Relaxed structures from a DFT study of Ca on Mo's site in MoS2 (P63/mmc)

They can include metastable forms and reference structures, such as a clean host or a free molecule. Learned potentials proposed many of the starting structures, and made any amorphous part.

A periodic cell (CaMo17S36, charge -1, net moment 1 μB), relaxed in HSE06:
54
Lattice="9.5196 0 0 4.7598 8.2442 0 0 0 12.4361" pbc="T T T"
S 1.78 0.8 1.505
S 7.773 0.821 1.512
S 9.512 3.881 1.514
S 7.959 6.421 1.538
S 11.088 6.428 1.547
S 4.77 0.901 1.553
S 3.146 3.651 1.593
S 6.352 3.664 1.59
S 4.758 6.44 1.596
Mo 3.237 1.777 3.104
Mo 6.289 1.8 3.105
Ca 9.53 1.825 3.104
Mo 4.75 4.585 3.105
Mo 7.927 4.662 3.106
Mo 11.076 4.665 3.105
Mo 6.439 7.274 3.104
Mo 9.519 7.327 3.105
Mo 12.612 7.3 3.105
S 3.147 3.65 4.616
S 6.352 3.664 4.62
S 4.759 6.44 4.613
S 1.781 0.799 4.703
S 7.774 0.82 4.697
S 4.77 0.9 4.656
S 9.512 3.88 4.697
S 7.958 6.422 4.671
S 11.089 6.427 4.662
S 3.175 1.833 7.79
S 6.347 1.833 7.79
S 9.521 1.833 7.788
S 4.76 4.581 7.788
S 7.932 4.581 7.79
S 11.107 4.581 7.789
S 6.346 7.329 7.791
S 9.521 7.33 7.79
S 12.694 7.33 7.789
Mo 1.591 0.92 9.325
Mo 4.764 0.921 9.325
Mo 7.937 0.92 9.325
Mo 3.177 3.668 9.324
Mo 6.349 3.668 9.325
Mo 9.524 3.669 9.324
Mo 4.763 6.416 9.324
Mo 7.936 6.416 9.325
Mo 11.111 6.416 9.324
S 3.175 1.833 10.86
S 6.348 1.833 10.86
S 9.521 1.833 10.861
S 4.76 4.581 10.861
S 7.933 4.581 10.858
S 11.108 4.582 10.859
S 6.346 7.328 10.859
S 9.521 7.329 10.859
S 12.693 7.329 10.859

A periodic cell (CaMo17S36, charge -2), relaxed in HSE06 with forces of up to 0.11 eV/Å left:
54
Lattice="9.5196 0 0 4.7598 8.2442 0 0 0 12.4361" pbc="T T T"
S 1.754 0.813 1.517
S 7.761 0.817 1.511
S 9.515 3.865 1.523
S 4.755 0.91 1.559
S 3.168 3.664 1.589
S 6.366 3.659 1.59
S 4.762 6.436 1.591
S 7.957 6.426 1.552
S 11.092 6.416 1.556
Mo 3.214 1.799 3.103
Mo 6.289 1.8 3.104
Ca 9.507 1.821 3.102
Mo 4.765 4.585 3.104
Mo 11.096 4.638 3.105
Mo 7.943 4.66 3.105
Mo 6.42 7.295 3.102
Mo 9.518 7.327 3.104
Mo 12.631 7.292 3.103
S 4.755 0.909 4.65
S 3.169 3.663 4.62
S 6.365 3.658 4.618
S 4.763 6.436 4.616
S 1.754 0.812 4.687
S 7.763 0.816 4.695
S 9.515 3.861 4.686
S 7.956 6.427 4.656
S 11.094 6.416 4.652
S 3.175 1.833 7.787
S 6.348 1.832 7.787
S 9.521 1.833 7.788
S 4.761 4.582 7.787
S 7.934 4.581 7.787
S 11.107 4.581 7.786
S 6.348 7.33 7.788
S 9.522 7.33 7.788
S 12.693 7.33 7.786
Mo 1.592 0.92 9.326
Mo 4.763 0.922 9.325
Mo 7.936 0.92 9.325
Mo 3.177 3.668 9.325
Mo 6.35 3.667 9.326
Mo 9.524 3.67 9.325
Mo 4.764 6.417 9.325
Mo 7.936 6.416 9.325
Mo 11.112 6.415 9.325
S 3.174 1.832 10.865
S 6.347 1.831 10.865
S 9.521 1.833 10.863
S 4.761 4.581 10.863
S 7.934 4.581 10.862
S 11.108 4.581 10.864
S 6.348 7.33 10.864
S 9.522 7.33 10.864
S 12.693 7.33 10.864

A periodic cell (CaMo17S36, charge -3, net moment 1 μB), relaxed in HSE06 with forces of up to 0.14 eV/Å left:
54
Lattice="9.5196 0 0 4.7598 8.2442 0 0 0 12.4361" pbc="T T T"
S 1.745 0.823 1.505
S 7.771 0.825 1.498
S 4.759 0.907 1.548
S 9.518 3.852 1.508
S 11.093 6.421 1.55
S 3.165 3.661 1.591
S 6.363 3.66 1.59
S 4.763 6.434 1.594
S 7.953 6.426 1.557
Mo 3.223 1.794 3.104
Mo 6.284 1.799 3.103
Ca 9.507 1.822 3.103
Mo 4.763 4.584 3.104
Mo 11.096 4.644 3.104
Mo 7.942 4.652 3.103
Mo 6.413 7.298 3.105
Mo 9.52 7.33 3.104
Mo 12.631 7.29 3.105
S 3.165 3.661 4.617
S 6.364 3.659 4.615
S 4.763 6.433 4.618
S 1.746 0.822 4.702
S 7.773 0.823 4.71
S 4.76 0.905 4.66
S 9.517 3.849 4.7
S 7.953 6.425 4.652
S 11.095 6.419 4.659
S 3.175 1.833 7.785
S 6.348 1.831 7.784
S 9.521 1.834 7.785
S 4.762 4.583 7.782
S 7.934 4.58 7.786
S 11.107 4.582 7.784
S 6.346 7.329 7.786
S 9.521 7.331 7.785
S 12.694 7.332 7.782
Mo 1.591 0.92 9.324
Mo 4.764 0.921 9.326
Mo 7.937 0.92 9.325
Mo 3.179 3.668 9.325
Mo 6.349 3.666 9.325
Mo 9.524 3.669 9.326
Mo 4.762 6.416 9.325
Mo 7.936 6.416 9.325
Mo 11.112 6.416 9.324
S 3.174 1.832 10.867
S 6.35 1.831 10.868
S 9.522 1.833 10.865
S 4.763 4.581 10.868
S 7.932 4.58 10.863
S 11.108 4.582 10.864
S 6.346 7.33 10.865
S 9.522 7.329 10.866
S 12.694 7.331 10.865

A periodic cell (CaMo17S36, charge -4), relaxed in HSE06:
54
Lattice="9.5196 0 0 4.7598 8.2442 0 0 0 12.4361" pbc="T T T"
S 1.742 0.811 1.501
S 7.773 0.812 1.49
S 4.761 0.888 1.546
S 9.518 3.829 1.5
S 3.158 3.642 1.596
S 6.353 3.645 1.592
S 4.759 6.413 1.599
S 7.943 6.406 1.571
S 11.093 6.41 1.551
Mo 3.232 1.775 3.11
Mo 6.274 1.788 3.106
Ca 9.505 1.803 3.109
Mo 4.755 4.564 3.109
Mo 7.93 4.62 3.106
Mo 11.096 4.633 3.107
Mo 6.394 7.28 3.112
Mo 9.52 7.314 3.109
Mo 12.631 7.267 3.111
S 3.157 3.643 4.62
S 6.357 3.645 4.619
S 4.757 6.41 4.625
S 7.945 6.402 4.647
S 1.744 0.811 4.72
S 7.774 0.81 4.728
S 4.764 0.888 4.67
S 9.518 3.828 4.714
S 11.093 6.406 4.667
S 3.174 1.816 7.79
S 6.347 1.816 7.789
S 9.519 1.82 7.782
S 4.763 4.571 7.782
S 7.932 4.564 7.791
S 11.107 4.566 7.79
S 6.341 7.314 7.79
S 9.519 7.316 7.791
S 12.694 7.32 7.784
Mo 1.583 0.905 9.326
Mo 4.764 0.906 9.332
Mo 7.94 0.905 9.327
Mo 6.346 3.648 9.325
Mo 9.523 3.649 9.329
Mo 3.182 3.654 9.326
Mo 4.757 6.405 9.329
Mo 7.932 6.402 9.327
Mo 11.113 6.405 9.325
S 3.171 1.818 10.868
S 6.351 1.816 10.87
S 9.521 1.818 10.872
S 4.764 4.569 10.871
S 7.929 4.564 10.863
S 11.108 4.568 10.862
S 6.343 7.316 10.865
S 9.521 7.314 10.866
S 12.693 7.316 10.867

A periodic cell (CaMo17S36, charge -2, net moment 2 μB), relaxed in HSE06 with forces of up to 0.16 eV/Å left:
54
Lattice="9.5196 0 0 4.7598 8.2442 0 0 0 12.4361" pbc="T T T"
S 1.765 0.814 1.497
S 7.787 0.834 1.504
S 4.774 0.899 1.539
S 9.52 3.874 1.499
S 7.951 6.425 1.546
S 11.095 6.439 1.542
S 3.136 3.644 1.6
S 6.355 3.662 1.591
S 4.761 6.423 1.592
Mo 3.244 1.76 3.105
Mo 6.289 1.798 3.103
Ca 9.529 1.836 3.103
Mo 4.746 4.572 3.104
Mo 7.919 4.659 3.104
Mo 11.077 4.678 3.104
Mo 6.406 7.277 3.104
Mo 9.522 7.333 3.104
Mo 12.637 7.296 3.105
S 3.136 3.645 4.608
S 6.355 3.662 4.616
S 4.761 6.422 4.618
S 1.765 0.814 4.71
S 7.788 0.832 4.704
S 4.775 0.897 4.67
S 9.52 3.872 4.709
S 7.952 6.425 4.663
S 11.095 6.437 4.666
S 3.175 1.833 7.787
S 6.348 1.832 7.788
S 9.521 1.834 7.787
S 4.76 4.582 7.786
S 7.933 4.58 7.788
S 11.107 4.581 7.787
S 6.346 7.329 7.789
S 9.52 7.33 7.788
S 12.694 7.331 7.786
Mo 1.591 0.92 9.325
Mo 4.764 0.921 9.326
Mo 7.937 0.92 9.325
Mo 3.177 3.668 9.325
Mo 6.349 3.667 9.325
Mo 9.524 3.669 9.325
Mo 4.763 6.415 9.325
Mo 7.936 6.415 9.325
Mo 11.111 6.416 9.324
S 3.174 1.832 10.864
S 6.349 1.832 10.864
S 9.521 1.833 10.863
S 4.761 4.58 10.864
S 7.933 4.58 10.861
S 11.108 4.582 10.862
S 6.346 7.329 10.863
S 9.521 7.328 10.862
S 12.694 7.33 10.862

A periodic cell (CaMo17S36, charge -1, net moment 3 μB), relaxed in HSE06:
54
Lattice="9.5196 0 0 4.7598 8.2442 0 0 0 12.4361" pbc="T T T"
S 1.759 0.816 1.496
S 7.773 0.825 1.497
S 4.764 0.896 1.546
S 9.518 3.87 1.496
S 7.953 6.427 1.548
S 11.09 6.43 1.546
S 3.154 3.655 1.593
S 6.364 3.657 1.594
S 4.761 6.433 1.595
Mo 3.236 1.779 3.105
Mo 6.279 1.783 3.105
Ca 9.519 1.833 3.105
Mo 4.755 4.577 3.105
Mo 7.942 4.662 3.105
Mo 11.091 4.662 3.104
Mo 6.422 7.296 3.105
Mo 9.521 7.33 3.105
Mo 12.615 7.295 3.105
S 3.154 3.655 4.616
S 6.364 3.657 4.615
S 4.761 6.432 4.614
S 1.759 0.815 4.713
S 7.773 0.824 4.713
S 4.765 0.895 4.664
S 9.518 3.869 4.713
S 7.954 6.426 4.662
S 11.09 6.429 4.663
S 3.175 1.833 7.79
S 6.347 1.833 7.79
S 9.521 1.833 7.788
S 4.761 4.581 7.788
S 7.933 4.581 7.79
S 11.108 4.581 7.79
S 6.346 7.329 7.791
S 9.52 7.329 7.791
S 12.695 7.33 7.789
Mo 1.591 0.92 9.325
Mo 4.764 0.921 9.325
Mo 7.938 0.92 9.324
Mo 3.178 3.668 9.324
Mo 6.35 3.668 9.324
Mo 9.524 3.668 9.324
Mo 4.764 6.415 9.324
Mo 7.936 6.415 9.324
Mo 11.111 6.416 9.324
S 3.174 1.833 10.859
S 6.348 1.833 10.859
S 9.521 1.833 10.861
S 4.761 4.581 10.861
S 7.933 4.58 10.858
S 11.108 4.582 10.858
S 6.346 7.328 10.859
S 9.52 7.328 10.858
S 12.694 7.329 10.858

A periodic cell (CaMo17S36, net moment 2 μB), relaxed in DD-RSH-CAM:
54
Lattice="9.5196 0 0 4.7598 8.2442 0 0 0 12.4361" pbc="T T T"
S 1.772 0.805 1.511
S 7.76 0.816 1.505
S 9.516 3.887 1.515
S 7.955 6.427 1.541
S 11.09 6.427 1.549
S 4.763 0.9 1.554
S 3.157 3.656 1.591
S 6.365 3.655 1.593
S 4.76 6.434 1.592
Mo 3.23 1.776 3.106
Mo 6.283 1.782 3.107
Ca 9.514 1.827 3.107
Mo 4.759 4.579 3.105
Mo 7.943 4.671 3.107
Mo 11.085 4.661 3.105
Mo 6.428 7.29 3.104
Mo 9.52 7.329 3.105
Mo 12.616 7.295 3.103
S 3.157 3.657 4.619
S 6.364 3.655 4.62
S 4.759 6.434 4.617
S 1.773 0.804 4.699
S 7.759 0.816 4.706
S 4.762 0.899 4.657
S 9.516 3.887 4.698
S 7.955 6.428 4.669
S 11.091 6.427 4.66
S 3.175 1.832 7.791
S 6.346 1.832 7.791
S 9.521 1.832 7.789
S 4.761 4.58 7.79
S 7.933 4.581 7.79
S 11.108 4.58 7.789
S 6.347 7.328 7.792
S 9.52 7.33 7.791
S 12.694 7.329 7.79
Mo 1.592 0.92 9.325
Mo 4.764 0.921 9.325
Mo 7.938 0.92 9.324
Mo 3.178 3.669 9.324
Mo 6.351 3.668 9.324
Mo 9.524 3.669 9.322
Mo 4.764 6.416 9.324
Mo 7.937 6.416 9.324
Mo 11.111 6.416 9.323
S 3.174 1.833 10.858
S 6.347 1.833 10.858
S 9.52 1.834 10.858
S 4.76 4.581 10.858
S 7.933 4.581 10.855
S 11.107 4.582 10.856
S 6.347 7.329 10.857
S 9.521 7.329 10.857
S 12.693 7.329 10.857

A periodic cell (CaMo17S36, charge -1, net moment 1 μB), relaxed in DD-RSH-CAM:
54
Lattice="9.5196 0 0 4.7598 8.2442 0 0 0 12.4361" pbc="T T T"
S 1.781 0.799 1.503
S 7.772 0.821 1.51
S 9.512 3.883 1.512
S 7.959 6.421 1.538
S 11.089 6.428 1.549
S 4.77 0.902 1.555
S 3.146 3.651 1.593
S 6.352 3.665 1.589
S 4.758 6.44 1.596
Mo 3.235 1.776 3.104
Mo 6.291 1.801 3.105
Ca 9.53 1.825 3.104
Mo 4.75 4.585 3.105
Mo 7.926 4.661 3.106
Mo 11.075 4.664 3.105
Mo 6.438 7.274 3.103
Mo 9.518 7.327 3.105
Mo 12.614 7.301 3.104
S 3.147 3.65 4.616
S 6.352 3.664 4.621
S 4.759 6.44 4.613
S 1.782 0.798 4.704
S 7.774 0.82 4.7
S 4.771 0.901 4.655
S 9.512 3.881 4.699
S 7.958 6.421 4.671
S 11.09 6.427 4.66
S 3.175 1.833 7.791
S 6.347 1.833 7.79
S 9.521 1.833 7.788
S 4.76 4.581 7.789
S 7.932 4.581 7.79
S 11.107 4.581 7.79
S 6.346 7.328 7.792
S 9.521 7.33 7.791
S 12.693 7.33 7.79
Mo 1.591 0.92 9.325
Mo 4.764 0.921 9.325
Mo 7.938 0.92 9.325
Mo 3.177 3.669 9.324
Mo 6.349 3.668 9.325
Mo 9.524 3.669 9.324
Mo 4.763 6.416 9.324
Mo 7.936 6.416 9.325
Mo 11.112 6.416 9.324
S 3.174 1.833 10.86
S 6.347 1.833 10.86
S 9.521 1.833 10.861
S 4.76 4.58 10.86
S 7.933 4.581 10.857
S 11.107 4.581 10.858
S 6.346 7.328 10.858
S 9.521 7.329 10.858
S 12.693 7.329 10.859

A periodic cell (CaMo17S36, charge -2), relaxed in DD-RSH-CAM:
54
Lattice="9.5196 0 0 4.7598 8.2442 0 0 0 12.4361" pbc="T T T"
S 1.754 0.814 1.518
S 7.761 0.817 1.511
S 9.515 3.865 1.524
S 4.755 0.91 1.56
S 3.168 3.664 1.589
S 6.366 3.659 1.59
S 4.762 6.436 1.591
S 7.957 6.426 1.553
S 11.092 6.417 1.556
Mo 3.214 1.799 3.103
Mo 6.289 1.8 3.104
Ca 9.507 1.821 3.102
Mo 4.765 4.585 3.104
Mo 11.096 4.638 3.105
Mo 7.943 4.66 3.105
Mo 6.42 7.295 3.102
Mo 9.518 7.327 3.104
Mo 12.631 7.292 3.103
S 4.755 0.909 4.649
S 3.169 3.663 4.619
S 6.365 3.658 4.617
S 4.764 6.436 4.616
S 1.754 0.812 4.686
S 7.764 0.816 4.695
S 9.515 3.861 4.686
S 7.956 6.427 4.655
S 11.094 6.416 4.652
S 3.175 1.833 7.787
S 6.348 1.832 7.787
S 9.521 1.833 7.788
S 4.761 4.582 7.788
S 7.934 4.581 7.788
S 11.107 4.581 7.787
S 6.348 7.329 7.789
S 9.521 7.33 7.788
S 12.693 7.33 7.787
Mo 1.592 0.92 9.326
Mo 4.764 0.922 9.325
Mo 7.936 0.92 9.325
Mo 3.177 3.668 9.325
Mo 6.351 3.667 9.326
Mo 9.524 3.67 9.325
Mo 4.764 6.417 9.325
Mo 7.936 6.416 9.325
Mo 11.112 6.415 9.325
S 3.174 1.832 10.864
S 6.347 1.831 10.864
S 9.521 1.833 10.862
S 4.761 4.581 10.863
S 7.934 4.581 10.862
S 11.108 4.581 10.863
S 6.348 7.33 10.863
S 9.522 7.329 10.863
S 12.693 7.33 10.864

A periodic cell (CaMo17S36, charge -3, net moment 1 μB), relaxed in DD-RSH-CAM with forces of up to 0.11 eV/Å left:
54
Lattice="9.5196 0 0 4.7598 8.2442 0 0 0 12.4361" pbc="T T T"
S 1.745 0.824 1.506
S 7.772 0.825 1.498
S 4.759 0.907 1.548
S 9.518 3.852 1.508
S 3.165 3.661 1.592
S 6.364 3.66 1.591
S 4.763 6.434 1.595
S 7.954 6.426 1.557
S 11.093 6.422 1.55
Mo 3.223 1.794 3.104
Mo 6.284 1.799 3.103
Ca 9.507 1.822 3.103
Mo 4.763 4.584 3.104
Mo 11.095 4.644 3.104
Mo 7.942 4.652 3.103
Mo 6.413 7.298 3.105
Mo 9.52 7.329 3.104
Mo 12.631 7.29 3.105
S 3.165 3.662 4.616
S 6.364 3.66 4.614
S 4.763 6.433 4.617
S 1.746 0.822 4.702
S 7.774 0.823 4.71
S 4.76 0.906 4.66
S 9.518 3.849 4.7
S 7.953 6.425 4.651
S 11.095 6.42 4.659
S 3.175 1.833 7.785
S 6.348 1.831 7.785
S 9.521 1.834 7.785
S 4.762 4.583 7.782
S 7.934 4.58 7.786
S 11.107 4.581 7.785
S 6.346 7.329 7.787
S 9.521 7.331 7.785
S 12.693 7.332 7.783
Mo 1.591 0.92 9.324
Mo 4.764 0.921 9.326
Mo 7.937 0.92 9.325
Mo 3.179 3.668 9.325
Mo 6.349 3.666 9.325
Mo 9.524 3.669 9.326
Mo 4.762 6.416 9.325
Mo 7.936 6.416 9.325
Mo 11.112 6.416 9.324
S 3.174 1.832 10.866
S 6.349 1.831 10.867
S 9.521 1.833 10.865
S 4.763 4.581 10.867
S 7.932 4.58 10.863
S 11.108 4.582 10.864
S 6.346 7.33 10.864
S 9.522 7.329 10.865
S 12.693 7.331 10.865

A periodic cell (CaMo17S36, charge -4), relaxed in DD-RSH-CAM:
54
Lattice="9.5196 0 0 4.7598 8.2442 0 0 0 12.4361" pbc="T T T"
S 1.744 0.81 1.501
S 7.772 0.812 1.488
S 4.761 0.889 1.547
S 9.518 3.831 1.5
S 3.157 3.641 1.598
S 6.353 3.644 1.593
S 4.759 6.414 1.601
S 7.944 6.406 1.571
S 11.093 6.411 1.552
Mo 3.231 1.773 3.11
Mo 6.275 1.786 3.106
Ca 9.505 1.802 3.109
Mo 4.755 4.564 3.109
Mo 7.932 4.622 3.106
Mo 11.094 4.634 3.107
Mo 6.396 7.281 3.112
Mo 9.519 7.314 3.109
Mo 12.63 7.268 3.112
S 3.157 3.642 4.619
S 6.357 3.645 4.618
S 4.757 6.411 4.624
S 7.945 6.402 4.647
S 1.746 0.81 4.721
S 7.773 0.809 4.729
S 4.764 0.888 4.67
S 9.518 3.829 4.715
S 11.093 6.406 4.666
S 3.174 1.816 7.79
S 6.346 1.816 7.79
S 9.519 1.82 7.782
S 4.764 4.571 7.782
S 7.932 4.564 7.791
S 11.107 4.566 7.79
S 6.341 7.314 7.79
S 9.519 7.316 7.791
S 12.694 7.32 7.784
Mo 1.583 0.905 9.326
Mo 4.763 0.906 9.332
Mo 7.94 0.904 9.327
Mo 6.346 3.648 9.325
Mo 9.523 3.649 9.329
Mo 3.183 3.654 9.326
Mo 4.756 6.406 9.329
Mo 7.931 6.402 9.327
Mo 11.114 6.405 9.324
S 3.171 1.818 10.868
S 6.351 1.816 10.87
S 9.52 1.817 10.872
S 4.765 4.569 10.871
S 7.929 4.563 10.862
S 11.108 4.568 10.861
S 6.342 7.316 10.865
S 9.521 7.313 10.865
S 12.692 7.316 10.867

A periodic cell (CaMo17S36, charge -2, net moment 2 μB), relaxed in DD-RSH-CAM with forces of up to 0.15 eV/Å left:
54
Lattice="9.5196 0 0 4.7598 8.2442 0 0 0 12.4361" pbc="T T T"
S 1.765 0.814 1.498
S 7.787 0.834 1.504
S 4.774 0.899 1.539
S 9.52 3.874 1.5
S 7.952 6.426 1.546
S 11.095 6.439 1.543
S 3.136 3.645 1.6
S 6.355 3.663 1.591
S 4.761 6.423 1.592
Mo 3.244 1.76 3.105
Mo 6.289 1.798 3.103
Ca 9.529 1.836 3.103
Mo 4.746 4.572 3.104
Mo 7.919 4.658 3.104
Mo 11.077 4.678 3.104
Mo 6.406 7.276 3.104
Mo 9.522 7.333 3.104
Mo 12.636 7.296 3.105
S 3.136 3.645 4.608
S 6.355 3.662 4.616
S 4.761 6.422 4.618
S 1.766 0.814 4.709
S 7.788 0.832 4.704
S 4.775 0.897 4.67
S 9.52 3.872 4.709
S 7.952 6.425 4.663
S 11.095 6.437 4.666
S 3.175 1.833 7.788
S 6.347 1.832 7.788
S 9.521 1.833 7.787
S 4.76 4.581 7.786
S 7.933 4.58 7.788
S 11.107 4.581 7.787
S 6.346 7.329 7.789
S 9.52 7.33 7.789
S 12.694 7.331 7.786
Mo 1.592 0.92 9.325
Mo 4.764 0.921 9.326
Mo 7.938 0.92 9.325
Mo 3.177 3.668 9.325
Mo 6.349 3.667 9.325
Mo 9.524 3.669 9.325
Mo 4.763 6.415 9.325
Mo 7.936 6.415 9.325
Mo 11.111 6.416 9.324
S 3.174 1.832 10.864
S 6.349 1.831 10.864
S 9.521 1.833 10.863
S 4.76 4.58 10.864
S 7.933 4.58 10.861
S 11.108 4.582 10.862
S 6.346 7.329 10.862
S 9.521 7.328 10.862
S 12.693 7.33 10.862

A periodic cell (CaMo17S36, charge -1, net moment 3 μB), relaxed in DD-RSH-CAM:
54
Lattice="9.5196 0 0 4.7598 8.2442 0 0 0 12.4361" pbc="T T T"
S 1.76 0.815 1.494
S 7.772 0.825 1.495
S 4.764 0.897 1.547
S 9.518 3.871 1.494
S 7.953 6.427 1.548
S 11.09 6.43 1.547
S 3.154 3.655 1.594
S 6.363 3.657 1.595
S 4.761 6.433 1.596
Mo 3.234 1.778 3.105
Mo 6.28 1.783 3.105
Ca 9.519 1.833 3.105
Mo 4.755 4.577 3.105
Mo 7.943 4.661 3.105
Mo 11.09 4.661 3.104
Mo 6.421 7.296 3.105
Mo 9.521 7.33 3.105
Mo 12.616 7.296 3.105
S 3.155 3.655 4.616
S 6.364 3.657 4.615
S 4.761 6.432 4.614
S 1.76 0.815 4.715
S 7.773 0.824 4.715
S 4.765 0.896 4.663
S 9.518 3.87 4.715
S 7.954 6.426 4.661
S 11.091 6.429 4.662
S 3.175 1.833 7.791
S 6.347 1.833 7.79
S 9.521 1.833 7.788
S 4.761 4.581 7.788
S 7.933 4.58 7.79
S 11.108 4.581 7.79
S 6.346 7.329 7.791
S 9.52 7.329 7.791
S 12.694 7.33 7.79
Mo 1.591 0.92 9.325
Mo 4.764 0.921 9.325
Mo 7.938 0.921 9.324
Mo 3.178 3.669 9.324
Mo 6.349 3.668 9.324
Mo 9.524 3.669 9.324
Mo 4.764 6.415 9.325
Mo 7.936 6.415 9.324
Mo 11.111 6.416 9.324
S 3.174 1.833 10.859
S 6.348 1.833 10.859
S 9.521 1.833 10.86
S 4.761 4.581 10.86
S 7.933 4.58 10.858
S 11.108 4.581 10.858
S 6.346 7.328 10.858
S 9.52 7.328 10.857
S 12.694 7.329 10.858
